M06-2X run on LiIO3 (space group P63), +1.6% biaxial strain in the (0001) plane, other dimensions held finished: calculated direct gap Eg,dir = 8.544 eV
hybrid DFT (HSE06) run on Co2InGe2 (space group #164) finished: lowest ω_opt(Γ) (< 0 if imaginary) = 86.77 cm⁻¹
DFT-PBEsol run on TiWCAs (space group P-6m2) finished: lowest ω_opt(Γ) (< 0 if imaginary) = 76.56 cm⁻¹, phonon-induced electrical resistivity parallel to the basal plane at 300 K = 47.68 μΩ cm, phonon resistivity ρph parallel to c at T = 300 K = 36.91 μΩ cm, electron-phonon coupling constant λ = 0.661, electronic mean free path at T = 300 K = 3.617 nm
DFT-PBEsol run on ordered HgS0.2Se0.8 (space group #160) finished: volume per atom = 28.1 Å3/atom
hybrid DFT (HSE06) run on NbIrTiAl (space group #216), lattice parameters set to NbIrCuAl values finished: near-Fermi-level density of states (DOS, window half-width ≈ 0.2 eV) = 0.085 states/eV per atom, spin polarisation in the vicinity of the Fermi level = 57.26 %, maximum local spin moment = 1.775 μB
DFT (r2SCAN) run on Ti4CN2 (space group #119) finished: phonon-induced electrical resistivity parallel to the basal plane at 300 K = 45.01 μΩ cm, phonon resistivity ρph parallel to c at T = 300 K = 51.78 μΩ cm, electron-phonon coupling constant λ = 0.738, electronic mean free path at T = 300 K = 2.662 nm
DFT-PBEsol run on WC (space group Fm-3m), on the lattice of TiC (remark: without LO-TO splitting) finished: highest Γ-point phonon frequency = 472 cm⁻¹
hybrid DFT (HSE06) run on Ba2SrV2O8 (space group #166) finished: calculated direct gap Eg,dir = 5.563 eV
hybrid DFT (HSE06) run on Ba2YAgO4 (space group P4/mmm) (remark: without LO-TO splitting) finished: highest Γ-point phonon frequency = 625 cm⁻¹
DFT-PBEsol run on LiAg2SbS4 (space group I-4) (remark: doubtful) finished: ε∞ (isotropic average) = 8.676, orientationally averaged refractive index in the long-wavelength limit = 2.946
DFT-PBEsol run on HfO2 (space group Pmn21), +2.25% shear strain between [100] and [010] (remark: without LO-TO splitting) finished: highest Γ-point phonon frequency = 681 cm⁻¹ [observed: unstrained HfO2 (monoclinic, P21/c): highest zone-centre phonon = 774 cm⁻¹ (highest Raman-active mode, Raman spectroscopy)]
DFT (r2SCAN) run on Ti6Si2P (space group #189), lattice parameters set to Ti6Ga2P values finished: ⟨dNN⟩ = 2.588 Å, average distance from the Si site to its 9 nearest neighbors = 2.691 Å
PET-OMAD-S (machine-learned potential) run on CaMgPd2Ga2 (space group P-3m1) finished: bulk modulus B = 66 GPa
DFT-PBEsol run on CdCN2 (cadmium cyanamide) (space group #166), (0001) biaxial strain, ε = +1% (remark: without LO-TO splitting) finished: highest Γ-point phonon frequency = 2007 cm⁻¹
hybrid DFT (HSE06) run on NaTl2AlF6 (space group #225) finished: lowest ω_opt(Γ) (< 0 if imaginary) = 51.55 cm⁻¹
OFR2 run on Ti4WCu3 (space group #123) (remark: doubtful: it includes the strain energy of another functional's geometry) finished: formation enthalpy = -0.07 eV per atom
PET-MAD-S 1.6 (machine-learned potential) run on ZrTa2B (space group #12) finished: volume per atom = 17.0 Å3/atom
PET-MAD-S 1.6 (machine-learned potential) run on Fr2AsOCl4F (space group #107), uniaxially strained by -1.6% along [001] finished: volume per atom = 27.4 Å3/atom
PET-MAD-S 1.6 (machine-learned potential) run on TiPtAg (space group #129) finished: elastic stiffness constant C44 = 65.25 GPa, ν_VRH = 0.354
TPSS run on NaLiTe (space group P42/mmc) finished: volume per atom = 28.5 Å3/atom [observed: NaLiTe (Pnma): volume = 25.07 Å³/atom (diffraction)]
DFT-PBEsol run on ZrV2N3 (space group P4/mmm) finished: near-Fermi-level density of states (DOS, window half-width ≈ 0.4 eV) = 0.790 states/eV per atom, spin polarisation in the vicinity of the Fermi level = 1.28 %, Voigt–Reuss–Hill shear modulus = 150.4 GPa, VRH-averaged elastic modulus E = 381.0 GPa, elastic stiffness constant C11 = 471.0 GPa, elastic stiffness constant C12 = 227.1 GPa
DFT (r2SCAN) run on Mg2SnGeN4 (space group #31), -1.5% [100] uniaxial strain, lateral dimensions fixed finished: ⟨dNN⟩ = 1.931 Å, shortest center-to-vertex distance in the Ge coordination polyhedron = 1.855 Å, maximum first-shell Ge–neighbour separation r_max = 1.871 Å
DFT (LDA) run on MgSc2Ir (space group #123) finished: volume per atom = 19.4 Å3/atom
HSE06+D3(BJ) run on VSTe (space group P3m1) finished: near-Fermi-level density of states (DOS, window half-width ≈ 0.2 eV) = 0.268 states/eV per atom, spin polarisation in the vicinity of the Fermi level = 31.99 %, maximum local spin moment = 1.716 μB